Computed values

GeSb$_4$Se$_7$ [P$\bar{3}$m1] by vdW-DF-cx => formation energy from the elements -0.3 eV per atom
AgCuGa2Te2S2 [C2] by r2SCAN+rVV10 => maximum directional lattice thermal conductivity at 300 K from the Boltzmann transport equation with r2SCAN 1.57 W/m·K
GaAl$_2$N$_3$ [Cmc2$_1$], (310) facet by DFT-r2SCAN => γ$_{surf}$ 2.2 J/m2
Sr2CaWO6 [Pmmn] by DFT-HSE06 => computed energy band gap 4.3 eV; vs observed: Sr2CaWO6 (P21/c): optical gap 3.6 eV (at room temperature, from the onset of optical absorption)
HfH$_2$S [P$\bar{3}$m1], temperature: 300 by Boltzmann equation in r2SCAN+rVV10 => isotropic average of the lattice thermal conductivity tensor at 300 K (Boltzmann transport, r2SCAN meta-GGA) 12.98 W/m·K, worst-direction phonon thermal conductivity k$_{ph}$ at 300 K (Boltzmann transport, r2SCAN) 4.55 W/m·K, ratio of largest to smallest principal lattice thermal conductivity at 300 K from the phonon Boltzmann equation at the r²SCAN level 3.78, average relative linewidth ⟨Γ/ω⟩ at 300 K from the r2SCAN phonon Boltzmann equation 1.52 %, Wigner coherence term as a fraction of the total lattice thermal conductivity at 300 K (r2SCAN, Boltzmann transport) 1.01 %
RbLiBeTe$_2$ [I$\bar{4}$m2] by r2SCAN+rVV10 => bulk modulus B 28 GPa
Sc$_{12}$Ni$_5$Al [Immm] by DFT-PBEsol => electrical resistivity at 300 K 173 μΩ·cm
TlCrTeO6 [P-31c] by r2SCAN+U => density 7.35 g/cm³, formation energy ΔE$_{cp}$ relative to the most competing phases 0 meV atom⁻¹